DFT results

| compound | symmetry | theory | remark | result | measured |
|---|---|---|---|---|---|
| cubic EuTiO$_{3}$ | - | rev-vdW-DF2 | - | shear modulus of a randomly oriented polycrystal 106 GPa; isotropic modulus of elasticity E 267 GPa; ν$_{iso}$ 0.262; elastic constant C$_{11}$ 351 GPa; elastic constant C$_{12}$ 105 GPa; elastic constant C$_{13}$ 105 GPa | Young's modulus = 280 GPa (from the resonant ultrasound elastic moduli of Li et al.), C11 = 307.2 GPa (cubic perovskite, single crystal, 288 K, resonant ultrasound spectroscopy), C12 = 107.1 GPa (at 288 K, by resonant ultrasound spectroscopy, on a single crystal) |
| inverse spinel CuFe$_{2}$O$_{4}$ | Imma | PBE0 | - | a 5.804 angstrom; cell parameter along the b axis 5.759 angstrom; unit cell dimension c 8.827 angstrom | - |
| LiNb3O8 | P21/c | PBEsol | - | calculated direct gap E$_{g}$^dir 3.21 eV | band gap = 3.89 eV (powder, optical absorption edge) |
| CsCl-type YMg | - | r²SCAN+D4 | - | shear modulus of a randomly oriented polycrystal 25.8 GPa; isotropic modulus of elasticity E 64.9 GPa; ν$_{iso}$ 0.258; elastic constant C$_{11}$ 59.8 GPa; elastic constant C$_{12}$ 37.2 GPa; elastic constant C$_{13}$ 37.2 GPa | shear modulus = 26.8 GPa (Voigt average from measured stiffnesses), C11 = 53.3 GPa, C12 = 36.4 GPa |
| t-Na$_{3}$PS$_{4}$ | - | AM05 | - | cell volume per atom 21.7 A^3/atom | volume = 21.44 Å³/atom (300 K, diffraction) |
| rocksalt YSb | - | BEEF-vdW | - | formation energy from the elements -1.14 eV per atom | formation enthalpy = -53 kcal/mol (NaCl type) |
| Dy2O3 | Ia-3 | HSE06 | 4f levels left out | calculated energy band gap 5.49 eV | band gap = 5.0 eV |
| Hf$_{2}$SnC MAX phase | - | r²SCAN+D4 | - | a 3.322 angstrom; unit cell dimension c 14.408 angstrom | a = 3.32, c = 14.38 Å (MAX phase) |